Crystal & Symmetry & System & Theory & Remark & Result & expt. \\
\hline
tungsten disulphide & No. 187 & interstitial sulfur (S_i), in the growth that favours it most & r2SCAN+rVV10 with HSE06 band edges & further charges may be stable & defect formation energy at the valence band maximum (q = 0) 1.81 eV; defect formation energy at the valence band maximum (q = -1) 4.02 eV; defect formation energy at the valence band maximum (q = -2) 4.76 eV & - \\
Cs3LaBr6 & No. 15 & (100) slab, outermost layer 1.5 Cs (out of 2 Cs), subsurface 2 Br and, on the other side, outermost layer 0.5 Cs (out of 2 Cs), subsurface 3 Br, Cs, La, Cs, 3 Br, 2 Cs and 2 Br & r2SCAN+rVV10 & - & mean specific surface energy 0.24 J/m^2; directionally averaged mean tensile surface stress f 0.0 N/m & - \\
Pr5Ni6In11 & No. 65 & (110) slab, outermost layer half a layer of In, subsurface Pr and Ni & r2SCAN & - & E_vac − EF 3.39 eV & - \\
Pb0.257Sr0.743Te & Fm-3m & random alloy & r2SCAN+rVV10 & - & ⟨dNN(Pb–Te)⟩ 3.29 Å; ⟨dNN(Sr–Te)⟩ 3.32 Å & - \\
cubic indium(III) arsenide & No. 216 & lead on the indium site (PbIn), in the growth that favours it most & r2SCAN+rVV10 with HSE06 band edges & - & defect formation energy at mid-gap 0.31 eV & - \\
Ba2Sr3InAl5 & P-6m2 & (10-10) surface, ending in Sr2InAl over SrAl2 & r2SCAN & - & E_vac − EF 2.99 eV & - \\
CaMn4Al8 & No. 139 & (101) slab, outermost layer Al, subsurface Mn2Al2 & r2SCAN & - & E_vac − EF 4.23 eV & - \\
BiMnO(PO4) & No. 14 & - & r2SCAN+U & - & volume per atom 13.5 Å3/atom & volume 13.35 Å³/atom (diffraction) \\
Sn2(SO4)F2·H2O & No. 14 & - & r2SCAN+rVV10 & - & convex hull distance ΔE_hull 81 meV/atom; cohesive energy 4.20 eV per atom; volumetric mass density 4.14 g/cm3; E_form (SOC) -1.641 eV per atom & - \\
monoclinic zirconium dioxide & - & Li_i migration, +1 charge state & HSE06 & this method missed its lab check & migration barrier in the (1 0 0) plane 1.08 eV & - \\
Ta3Mo3N4 & No. 99 & (001) slab, outermost layer N, subsurface Ta, Mo, Ta, N, N and Ta & r2SCAN & - & E_vac − EF 2.88 eV & - \\
potassium hexaiodotellurate & No. 14 & barium on the potassium site (BaK) & DD-RSH-CAM & further charges may be stable & donor level (0/+1) above Ev 2.10 eV; donor level (0/+1) below Ec 0.60 eV; acceptor level (-1/0) above Ev 2.36 eV; acceptor level (-1/0) below Ec 0.33 eV & - \\
periclase (magnesia) & - & vacancy-nitrogen pair (VO–NO) & HSE06 & - & metastable transition level (+3/+4) above Ev 0.09 eV; metastable transition level (+3/+4) below Ec 6.46 eV; metastable triple donor level (+2/+3) above Ev 0.11 eV; metastable triple donor level (+2/+3) below Ec 6.43 eV & - \\
α-Al2O3 & R-3c & Cl on O's site next to a vacancy of O & PBE0 & the host may rearrange around Cl_O–v_O(-1); the host may rearrange around Cl_O(-1) & binding energy of the complex for Cl_O^-1 + V_O^0 ⇌ (Cl_O-V_O)^-1 (> 0 is attractive) 2.16 eV & - \\
Ba2CaF6 & Immm & O on F's site, site 8l at 0 0.23 0.15 & r2SCAN with HSE06 band edges & - & emission linewidth at 300 K for electron capture by the 0 charge state 0.71 eV & - \\
BiPaSe4 & No. 10 & - & r2SCAN+rVV10 & - & shortest Pa–Se bond length 2.74 Å; shortest Bi–Se bond length 2.93 Å & - \\